compound, space group, system, experimental value, theory, result
trigonal LaAl₂Si₂, P3̄m1, -, -, LDA, D(E) averaged from about 0.2 eV below to about 0.2 eV above EF 0.385 states/eV per atom
orthorhombic ordered Ga₀.₄Al₀.₆P₀.₈As₀.₂, Imm2, under 4 GPa pressure, -, PBEsol, theoretical bandgap energy 1.29 eV
tetragonal K₂TlVSe₄, I4̄2m, "ε_[001] = -1%, uniaxial", -, PBEsol, lowest zone-center optical phonon frequency (negative if imaginary) 41.74 cm^-1
Cs2AgAs, Cmcm, +4.5% biaxial strain in the (001) plane, -, r²SCAN, cell parameter a 11.68 Å; lattice parameter b 8.554 Å; unit-cell parameter c 6.226 Å; ρ 4.790 g/cm³; nearest-neighbor distance averaged over all atoms 3.176 Å; minimum distance from Ag to its nearest neighbors 2.554 Å
rhombohedral ScC₃O₆H₃, R3m, -, -, PBEsol, B0 90 GPa
hexagonal Ta₂SiC, P6₃/mmc, -, -, LDA, E_f -0.61 eV/atom
triclinic ZnGa₂STe₂Se, P1, "(100) biaxial strain, ε = -0.8%", -, r²SCAN0, theoretical min. direct gap 2.756 eV
tetragonal CuGa₃As₂Te₂, P4̄m2, -, -, HISS, cell volume per atom 24.7 Å^3/atom
tetragonal YC2, I4/mmm, -2% biaxial strain in the (001) plane, unstrained YC2 (I4/mmm): volume = 13.95 Å³/atom (diffraction), PBEsol, cell volume per atom 13.0 Å^3/atom
trigonal In₃TeSeS, P3m1, -, -, HSE06, theoretical bandgap energy 0.00 eV
MgZr2Ti, P4/mmm, -, -, r²SCAN, cell volume per atom 21.6 Å^3/atom
AlSCl, P3m1, +1% uniaxial strain along [1-100], -, rVV10, cell volume per atom 23.6 Å^3/atom
orthorhombic Ti₂Cr, Cmcm, "(001) biaxial strain, ε = -1.5%", -, LAK, D(E) averaged from about 0.2 eV below to about 0.2 eV above EF 1.195 states/eV per atom
monoclinic ordered SbGaS₂.₅Se₀.₅, C2, -, -, LDA, harmonic average of the effective mass of holes over crystal directions 0.662 mₑ
ScSi2TaO8, I-4m2, -, -, SG4, cell volume per atom 10.4 Å^3/atom
monoclinic ordered Mg₀.₂₅Zn₀.₅Hg₀.₂₅Te, Pm, -, -, r²SCAN, ρ 5.707 g/cm³; nearest-neighbor distance averaged over all atoms 2.691 Å; cell parameter a 7.692 Å; lattice parameter b 4.461 Å; unit-cell parameter c 7.775 Å; β angle of the conventional unit cell 109.2 degrees